Computed values

rVV10 run on Pb2BiNbO6 (Pmm2) finished: conduction-band effective mass = 0.52 m_0
r2SCAN+D4 run on Bi₂OSI₂ (P4̄m2) finished: conduction-band effective mass = 0.22 m_0
GGA-PBEsol run on Pt₂GeSi (P2₁/m) finished: average distance from the Pt site to its 10 nearest neighbors = 2.703 angstrom
PET-OMat-S (machine-learned potential) run on La₂Sn (P6₃/mmc) finished: Hill-averaged shear modulus GH = 20.33 GPa, aggregate Young's modulus Y (VRH) = 53.17 GPa, stiffness matrix element C11 = 71.94 GPa, stiffness matrix element C12 = 45.54 GPa, stiffness matrix element C13 = 22.85 GPa, stiffness matrix element C33 = 88.24 GPa
PBE+D3 run on trigonal tellurium, uniaxial [11̄00] strain of +3% finished: average volume per atom = 33.5 Å³ per atom [lab value: unstrained Te (P3121): volume 34.00 Å³/atom (diffraction)]
r2SCAN+rVV10 run on K₅AgS₃ (P6̄2m), with the lattice vectors of K₅AgSe₃ finished: calculated VBM–CBM gap = 1.34 eV
GGA-PBEsol run on Sc₂In₃AlN₆ (Fmmm), Fmmm ordering, 50% unlike pairs (remark: doubtful: it includes the strain energy of another functional's geometry) finished: heat of formation = -0.73 eV atom⁻¹
GGA-PBE run on zinc metavanadate (C2/m), +2.4% (100) biaxial strain, out-of-plane dimension fixed (remark: doubtful: this method may have relaxed the cell to another structure than the given one) finished: ⟨dNN⟩ = 1.759 angstrom, minimum first-shell distance around V = 1.665 angstrom, largest V–ligand distance in the first coordination shell = 2.055 angstrom
MACE-MPA-0 (machine-learned potential) run on monoclinic Ni₄B₃, (001) in-plane biaxial strain of -1% finished: average volume per atom = 8.3 Å³ per atom [lab value: unstrained Ni4B3 (C2/c): volume 8.52 Å³/atom (diffraction)]
GGA-PBE run on TaVO₅ (P2₁/m) finished: calculated VBM–CBM gap = 1.51 eV
GGA-PBE run on WCu (P4/mmm), -3% (001) biaxial strain, out-of-plane dimension fixed (remark: doubtful) finished: mean in-plane stress σ∥ (positive = tensile) = -18.38 GPa
rSCAN run on rocksalt bismuth monoselenide finished: density of states within about 0.2 eV of the Fermi energy = 0.748 states/eV per atom, mean magnitude of the group velocity on the Fermi surface = 9.938 10⁵ m/s
GGA-PBEsol run on Fe₂PtPd (Pmmm) finished: net magnetic moment μ = 1.66 μB/atom
GGA-PBEsol run on Ti₃ZrSi₈ (Cm) finished: calculated VBM–CBM gap = 0.00 eV
GFN1-xTB (tight binding) run on wurtzite InAs (P63mc), -4.5% biaxial strain in the (0001) plane finished: average volume per atom = 26.7 Å³ per atom [lab value: unstrained InAs (F-43m): volume 27.79 Å³/atom (diffraction)]
optB88-vdW run on PdNiGe (Pmn21) finished: heat of formation = -0.25 eV atom⁻¹